According to LDA, the (010) surface of Ni2GeSi [Pmc21] (5.6 Å film) has a density of electronic states g(E) within roughly 0.2 eV on either side of the Fermi level of 0.601 states/eV per atom.
According to GFN1-xTB (tight binding), a neutral interstitial nitrogen atom in 2H-NbS$_2$ [P6$_3$/mmc] (24-atom cell) (remark: doubtful: it relaxed to a cell whose proportions differ from the given one's by over 8%) has a density of electronic states g(E) within roughly 0.4 eV on either side of the Fermi level of 0.723 states/eV per atom.
According to PBE, ordered Sc$_{0.6}$In$_{0.4}$N [C2/m] has a unit-cell edge length a of 10.28 Å, a cell parameter along the b axis of 4.592 Å, a lattice constant c of 7.244 Å and a β (conventional cell) of 134.8 degrees.
At the PBEsol level, ScAlP2 [P3m1] shows a unit-cell edge length a of 3.999 Å and a lattice constant c of 6.608 Å.
At the PBE+D3 level, As substituting for Se (site 1 of 3) in Ca2TeSe [P4/mmm] (1 in 8) (remark: doubtful) shows a total spin magnetic moment of the cell of 0.294 μ_B and a largest local magnetic moment (spin contribution) of 0.228 μ_B.
According to PBEsol, the (11-20) surface plane of α-GeTe (12.5 Å film) has an IP of 4.68 eV.
According to PBE, substitutional boron on the silicon site in Si$_2$GeO$_6$ [C2] (1 in 8) has a unit-cell edge length a of 8.757 Å, a cell parameter along the b axis of 4.921 Å, a lattice constant c of 5.504 Å, an average of the 4 shortest interatomic distances from the doping site of 1.476 Å and a volumetric strain based on volume per atom of -3.320 %.
At the PBE level, the (10-10) surface plane of MgNiO$_2$ [R-3m] (5.2 Å film) shows a largest local magnetic moment (spin contribution) of 1.299 μ_B.
According to EAM (force field), the (11-20) surface plane of NiFe [P-6m2] (6.2 Å film) has a surface formation energy of 1.83 J/m².
At the PBE0@PBE level, the (100) surface plane of ordered Ga$_{0.6}$Al$_{0.4}$As [Imm2] (6.1 Å film) shows a theoretical VBM–CBM gap of 1.55 eV. In the lab, Ga0.6Al0.4As (alloy, F-43m) shows a band gap of 1.92 eV (film, 296 K, band-edge photoluminescence peak energy, composition by AES).
At the SCAN level, the (001) surface plane of rock-salt MgSe (10.9 Å film) (remark: doubtful: it includes the strain energy of another functional's geometry) shows a surface formation energy of 0.40 J/m².
At the PBEsol level, CsKAgInCl$_6$ [F-43m] shows a density of 3.675 g/cm³, a ⟨d$_{NN}$⟩ of 2.758 Å, a unit-cell edge length a of 10.32 Å, a mean bond length at the Cs site for 12-fold coordination of 3.648 Å and a mean bond length at the K site for 12-fold coordination of 3.648 Å.
At the PBEsol level, the (010) surface plane of monoclinic Bi$_2$O$_3$ (4.0 Å film) shows a CBM depth below vacuum of 2.27 eV.
At the HSE06@PBE level, ordered NaCl$_{0.6}$Br$_{0.4}$ [C2/m] shows a theoretical VBM–CBM gap of 5.77 eV.
According to PBE+D3(BJ), a sheet of ordered In$_{0.5}$Ga$_{0.5}$Se [P6$_3$mc] (1 layer) has a theoretical E$_g$ (direct) of 1.639 eV.
According to r²SCAN, a neutral interstitial hydrogen atom in SnO [Pmn2$_1$] (under +2.4% of biaxial strain in the (010) plane, 32-atom cell) has a theoretical widest DOS gap near the Fermi level E$_F$ of 0.921 eV and a theoretical electronic gap between occupied and empty levels of 0.383 eV. As measured, undoped SnO (P4/nmm) has a band gap of 0.7 eV.
According to PET-OMat-S+D3(BJ) (machine-learned potential), a sheet of AsPS$_3$ [P2$_1$/c] (2 layers) has a cleavage energy of 0.35 J/m².
At the r²SCAN+D3(BJ) level, a neutral Mo-on-Nb antisite in NbMoS2Se2 [P-6m2] (24-atom cell, from the pure elements) shows an E$_f$ of 0.69 eV.
According to r²SCAN, α-SnS [Pnma] has a theoretical VBM–CBM gap of 1.14 eV. As measured, it has a band gap of 1.05 eV (alpha-SnS, orthorhombic Pnma).
At the PBE level, rock-salt SiC [Fm-3m] (remark: doubtful) shows a density of electronic states g(E) within roughly 0.4 eV on either side of the Fermi level of 0.136 states/eV per atom.
According to PBE+D3(BJ), a sheet of GaTe has an IP of 5.29 eV.
According to rSCAN, IrRuNi2Cu4Al8 [Immm] (remark: doubtful: it includes the strain energy of another functional's geometry) has a formation energy from the elements of -0.51 eV atom⁻¹.
According to r²SCAN+rVV10, a sheet of VSnSe$_4$ [C2/m] (1 layer) has a magnetic moment per atom of 0.18 μB per atom.
At the LDA level, the (11-20) surface plane of AlBNSb [R3m] (8.5 Å film) (remark: doubtful: it includes the strain energy of another functional's geometry) shows a surface formation energy of 0.63 J/m².
According to PBE+D3(BJ), a sheet of TiSnSe$_4$ [C2/m] (2 layers) has a vacuum work function of 5.72 eV.
According to rigid-ion Morse (force field), ordered Ba$_{0.5}$Sr$_{0.25}$Ca$_{0.25}$ZrO$_3$ [I4/mmm] (remark: doubtful: the cell and its end members may not have kept one structure) has a formation energy referenced to the P4/mmm phases of BaSrZr$_2$O$_6$ and BaCaZr$_2$O$_6$ of 0.404 meV per atom.
According to PBEsol, the (001) surface plane of ZrB$_{12}$ [Fm-3m] (7.4 Å film) has a surface formation energy of 4.04 J/m².
According to LDA, Ca$_3$Ag$_3$As$_2$P [P-62m] (remark: doubtful) has a Hill shear modulus of 47.50 GPa, a Hill-averaged Young's modulus of 119.0 GPa, a C$_{11}$ of 141.9 GPa, a C$_{12}$ of 49.61 GPa, a C$_{13}$ of 49.53 GPa and a C$_{33}$ of 139.6 GPa.
According to PBE, the (0001) surface of TiOF [R-3m] (5.8 Å film) (remark: doubtful: it includes the strain energy of another functional's geometry) has a surface formation energy of 0.08 J/m².
According to r²SCAN, Hf4Sn12PS31 [R3m] has a unit-cell edge length a of 14.85 Å and a lattice constant c of 17.97 Å.
At the PBE level, substitutional zinc on the gallium site (site 2 of 3) in Ga$_3$Nb$_3$N$_8$ [Pm] (1 in 6) shows a unit-cell edge length a of 8.192 Å, a cell parameter along the b axis of 3.356 Å, a lattice constant c of 8.177 Å, an average of the 4 shortest interatomic distances from the doping site of 2.053 Å and a volumetric strain based on volume per atom of 0.000 %.
According to PBEsol, a neutral Sc vacancy (site 1 of 2) in Sc3Al2N5 [C2/m] (30-atom cell) has an average outward displacement of the defect's nearest neighbors of 0.102 Å and a maximum host-atom displacement of 0.185 Å.